Simulation summary

| Crystal | Symmetry | System | Theory | Result | experiment |
|---|---|---|---|---|---|
| BeCdZnTe3 | P3m1 | - | DFT-PBEsol | calculated direct gap Eg,dir 1.157 eV | - |
| Cu2InAlTe4 | I-4 | (100) surface, 12.2 Å film | r²SCAN+D4 | calculated direct gap Eg,dir 1.224 eV | - |
| GeSi2 | I4_1/amd, tetragonal | - | HISS | calculated direct gap Eg,dir 1.333 eV | - |
| AgCoH6K2(11-20) surface | P-3m1, trigonal | film thickness 11.2 Å | r²SCAN+rVV10 | calculated direct gap Eg,dir 1.706 eV | - |
| HgS3TeZn3(11-20) surface | P3m1, trigonal | film thickness 10.0 Å | DFT-r2SCAN | calculated direct gap Eg,dir 1.411 eV | - |
| B2NP(110) surface | Pmc2_1, orthorhombic | film thickness 10.0 Å | DFT-r2SCAN | calculated direct gap Eg,dir 1.611 eV | - |
| Cd2CsP2Rb(11-20) surface | P-3m1, trigonal | film thickness 6.6 Å | DFT-HSE06 | calculated direct gap Eg,dir 1.322 eV | - |
| SrSiAs2 | I-42d | (110) surface, 5.0 Å film | DFT-HSE06 | calculated direct gap Eg,dir 1.996 eV | - |
| CdGa2HfO6(10-10) surface | P-3m1, trigonal | film thickness 8.9 Å | DFT-HSE06 | calculated direct gap Eg,dir 2.881 eV | - |
| Rb2ZrCl2I4 | C2/m | (001) surface, 19.2 Å film | DFT (LDA) | calculated direct gap Eg,dir 1.892 eV | - |
| CdMgSe2 | Cm, monoclinic | - | optB86b-vdW | calculated direct gap Eg,dir 1.413 eV | - |
| CsBi2F7 | - | (100) film, about 7 Å thick (on the ordered crystal's own axes), with Br for the outermost F | DFT-r2SCAN | calculated direct gap Eg,dir 3.818 eV | - |
| CsScS2 | P63/mmc | - | DFT-HSE06 | calculated direct gap Eg,dir 3.601 eV | - |
| BrClO2Sc2 | Pmm2, orthorhombic | atomically thin sheet, layer count 1 | HISS | calculated direct gap Eg,dir 5.712 eV; mh* (harmonic average over directions) 1.006 m_0 | - |
| tin(II) sulfide | Cmc2_1, orthorhombic | - | rVV10 | calculated direct gap Eg,dir 1.014 eV | SnS (orthorhombic alpha, Pnma): smallest direct gap 1.5 eV |
| La2OSe2(100) surface | Cmc2_1, orthorhombic | film thickness 6.2 Å | DFT-PBEsol | calculated direct gap Eg,dir 1.719 eV | - |